Computed values

Compound, Symmetry, Functional, Remark, Result, observed
beta-Na2S2, P63/mmc, vdW-DF-cx, -, formation energy -0.89 eV per atom, "formation enthalpy = -398 kJ/mol, or -1.03 eV/atom (powder, 298.15 K, experimental value quoted from the National Bureau of Standards tables)"
C2CoLu, "Amm2, no. 38", PBE+D3, -, volume 11.2 Å³ per atom, -
orthorhombic perovskite thulium orthoferrite, -, B3LYP, in its own antiferromagnetic order; 4f moments left out, net magnetic moment 0.00 μB per atom, -
europium hexaboride (EuB6), "Pm-3m, no. 221", AM05, -, lattice constant a 4.126 Å, "a = 4.178 Å (cubic, CsCl type)"